Task: estimate the GFN1-xTB (tight binding) result for tetragonal Al$_5$As$_4$Sb (I$\bar{4}$m2).
Answer: cell volume per atom 22.4 A^3/atom

Task: estimate the LDA result for tetragonal Zr$_2$Co intermetallic (I4/mcm).
Answer: cell volume per atom 17.1 A^3/atom
In the lab, Zr2Co (I4/mcm) shows a volume of 18.62 Å³/atom (diffraction).

Task: estimate the SevenNet-0 (machine-learned potential) result for PtNiGeSi (Pmm2) (at 2.5 GPa).
Answer: cell volume per atom 13.8 A^3/atom

Q: What does PBEsol give for cubic barium magnesium telluride (Ba$_3$MgTe$_4$) (Pm$\bar{3}$m)?
A: The cell volume per atom is 38.9 A^3/atom.

Task: estimate the MACE-MPA-0 (machine-learned potential) result for orthorhombic cerium iron cobalt phosphide (Ce$_2$FeCo$_3$P$_4$) (C222).
Answer: cell volume per atom 14.2 A^3/atom

Task: estimate the r2SCAN result for rhombohedral AgAlSe$_2$ (silver aluminum selenide) (R$\bar{3}$m).
Answer: cell volume per atom 23.2 A^3/atom
Experiment gives AgAlSe2 (I-42d) a volume of 23.83 Å³/atom (diffraction).

Q: What does SevenNet-0 (machine-learned potential) give for CsNaHgF6 (P312)?
A: The cell volume per atom is 22.3 A^3/atom.

Task: estimate the BEEF-vdW result for trigonal Ga$_4$N$_3$P (P3m1).
Answer: cell volume per atom 13.9 A^3/atom

Task: estimate the LDA result for triclinic Zn$_2$SnSiAs$_3$P (P1).
Answer: cell volume per atom 21.8 A^3/atom

Q: What does PBEsol give for monoclinic Fe$_4$Ga$_4$SiGe (C2/m) (remark: not the ground state)?
A: The cell volume per atom is 13.4 A^3/atom.

Task: estimate the r2SCAN result for NbRuMo2 (Imm2).
Answer: cell volume per atom 15.7 A^3/atom

Task: estimate the HSE06 result for rhombohedral rubidium yttrium indium fluoride (RbYIn$_2$F$_6$) (R3) (at 6 GPa).
Answer: cell volume per atom 17.8 A^3/atom

Task: estimate the r2SCAN result for trigonal cesium mercury indium fluoride (CsHgInF$_6$) (P312).
Answer: cell volume per atom 21.5 A^3/atom

Q: What does PBEsol give for 10H-silicon carbide (P3m1) (at 8 GPa)?
A: The cell volume per atom is 10.0 A^3/atom.
When SiC (P3m1) at ambient pressure is measured, the volume is 10.34 Å³/atom (diffraction).

Task: estimate the PET-OMat-S (machine-learned potential) result for trigonal AlB$_2$P$_3$ (P3m1) (-1.5% uniaxial strain along [0001]).
Answer: cell volume per atom 14.4 A^3/atom

Task: estimate the MS1 result for orthorhombic titanium molybdenum tantalum silicide (TiMo$_2$TaSi$_4$) (Pmm2) (+1.5% uniaxial strain along [010]).
Answer: cell volume per atom 14.9 A^3/atom